crystal & symmetry & system & experimental value & theory & remark & result \\
\hline
Li5NCl2 & R-3m & - & - & r²SCAN & without LO-TO splitting & highest zone-center phonon 667 cm⁻¹ \\
beta-Zr2N2S & - & [1-100]–[11-20] shear strain: +2.25% & - & PBE & - & hole mass (harmonic mean over directions) 0.477 m_e \\
TaWS4 & P-6m2 & - & - & PBE+D3(BJ) & - & lattice constant a 3.227 Å; lattice constant c 12.04 Å; density 7.542 g/cm³; mean distance to the nearest neighbour 2.436 Å; shortest distance from Ta to its first shell of neighbours 2.450 Å; longest distance from Ta to its first shell of neighbours 2.450 Å \\
TaVCN & P3m1 & - & - & PET-OMat-S (machine-learned potential) & - & volume 10.1 Å³ per atom \\
In3AlP2As2 & R3m & - & - & PBE & - & volume 26.4 Å³ per atom \\
HfWO4 & P4/mmm & uniaxial strain ∥ [001]: -1.5% & - & MACE-MPA-0 (machine-learned potential) & - & energy relative to the unstrained cell 3.759 meV/atom; uniaxial stress, positive in tension -7.451 GPa \\
ZrTa2Nb2N5 & I4/mmm & - & - & r²SCAN & - & formation energy -1.24 eV per atom \\
SiC & P-6m2 & - & - & non-SCC DFTB (tight binding) & - & energy relative to the R3m structure 1311 meV/atom \\
Li2Cu2NCl & Immm & +1% biaxial strain in the (010) plane & - & SevenNet-l3i5 (machine-learned potential) & - & energy relative to the unstrained cell 0.655 meV/atom; mean in-plane stress, positive in tension 0.658 GPa \\
GeSiO4 & R-3m & - & - & SevenNet-l3i5 (machine-learned potential) & - & volume 19.2 Å³ per atom \\
Ti2W3Cu & C2 & - & - & PET-OMAD-S (machine-learned potential) & - & volume 15.3 Å³ per atom \\
Tl2SbBi & P-4m2 & fixed In2SbBi cell & - & PBE & - & computed band gap 0.00 eV \\
rutile MnF2 & P42/mnm & - & volume 13.11 Å³/atom (diffraction) & PBE & - & volume 13.6 Å³ per atom \\
Ge5SiN8 & Pm & +2% uniaxial strain along [001], other dimensions held & - & PBE & - & electron effective mass 0.26 electron masses \\
Hf3ZrS8 & C2/m & - & - & rev-vdW-DF2 & doubtful & electron effective mass 0.56 electron masses \\
KScHf2O6 & Amm2 & - & - & r²SCAN & doubtful & electron effective mass 2.27 electron masses \\
AsSbSe2Te & P2/m & - & - & r²SCAN+D3(BJ) & doubtful: the gap is so narrow that the bands may be inverted & electron effective mass 0.10 electron masses \\
Pb4Al2TaNbO12 & I4/mmm & - & - & MACE-MPA-0 (machine-learned potential) & - & formation energy -2.29 eV per atom \\
Ni2Ge & Pnma & - & - & PBE & - & longest distance from Ni to its first shell of neighbours 2.806 Å \\
HfNb2CN2 & I4mm & - & - & PBE & - & density 9.870 g/cm³; mean distance to the nearest neighbour 2.201 Å; lattice constant a 3.158 Å; lattice constant c 13.64 Å; mean distance from the Hf site to its 6 nearest neighbours 2.234 Å \\
MgZn2O3 & Cm & -1.6% biaxial strain in the (001) plane & - & LDA & doubtful & energy relative to the unstrained cell 4.336 meV/atom \\
KScNb2O6 & P4/mmm & - & - & r²SCAN & - & formation energy -2.69 eV per atom \\
NaLiS2 & P63/mmc & - & - & PBEsol & doubtful & hole mass (harmonic mean over directions) 0.843 m_e \\
BaPbZr2O6 & I4mm & biaxially strained by +1.6% in the (001) plane & - & PET-OMAD-S (machine-learned potential) & - & energy relative to the unstrained cell 6.129 meV/atom; mean in-plane stress, positive in tension 4.173 GPa \\
half-Heusler TiCoSb & - & - & - & PBE & - & computed band gap 1.05 eV \\
InBSb2 & R3m & - & - & PET-OMAD-S (machine-learned potential) & - & formation energy 0.41 eV per atom \\
PdIn & Pm-3m & external pressure of 3 GPa & - & PBE & - & volume 17.7 Å³ per atom \\
TaZrCN & R3m & - & - & PBEsol & - & resistivity times mean free path, ρλ (in the basal plane) 8.031 10⁻¹⁶ Ω m²; resistivity times mean free path, ρλ (along c) 12.84 10⁻¹⁶ Ω m² \\
CoCu & P-6m2 & -2.4% biaxial (11-20) strain at constant perpendicular cell length & - & r²SCAN & - & density of states within about 0.2 eV of the Fermi level 0.601 states/eV per atom; mean Fermi velocity 4.839 10⁵ m/s; spin polarisation near the Fermi level -54.90 %; largest spin moment on one atom 1.893 μB \\
LiVSe2 & R-3m & - & - & PBEsol & - & computed band gap 0.00 eV \\
VTaO4 & P21 & - & - & PBE & - & electron effective mass 2.13 electron masses \\
GdLaAg4Sn4 & P4mm & +1% biaxial strain in the (110) plane & - & PBEsol & - & strain normal to the (110) plane -0.915 % \\